Compound, Space group, Case, Functional, Remark, Result, observed
YPtAl, P-62m, -, the RPA on formation and cohesion (on PBEsol's orbitals), -, RPA formation energy -1.17 eV per atom, -
H₂O₄Cl₂S, Cm, -, r2SCAN+rVV10, -, calculated density 2.19 g/cm^3; decomposition energy ΔE_d (compound minus competing phases) 140 meV atom⁻¹; cohesive energy per atom 3.28 eV per atom, -
carborundum, P3̄m1, nonmagnetic calculation, DFT (PBE), -, volume per atom 10.8 Å³ per atom, SiC (R3m): volume = 10.33 Å³/atom (diffraction)
potassium antimony hexafluoride, P4₂/mcm, -, r2SCAN+rVV10, -, theoretical VBM–CBM gap 6.22 eV, -
ordered In₀.₅Ga₀.₅Se, R3m, -, r2SCAN+rVV10, -, ΔE_f -0.64 eV per atom, -
Bi₃Tl₃Sr₂, Fmmm, -, DFT (r2SCAN), -, net magnetic moment μ 0.00 μB/atom, -
NbICl₃, Imm2, -, hybrid DFT (HSE06), -, theoretical E_g (direct) 0.78 eV, -
Mn5O8, C2/m, -, DFT (PBE), -, ΔE_f -1.66 eV per atom, -
Ba2Mn3Sb2O2, I4/mmm, -, r2SCAN+rVV10, -, net magnetic moment μ 0.00 μB/atom, -
LuRbF₄, P4/mmm, -, DFT (r2SCAN), -, net magnetic moment μ 0.00 μB/atom, -
zinc metaborate, P2₁/c, -, DFT (r2SCAN), -, ΔE_f -2.31 eV per atom, -
Dy2AlGe2, P4/mbm, -, DFT (r2SCAN), 4f moments left out, net magnetic moment μ 0.00 μB/atom, -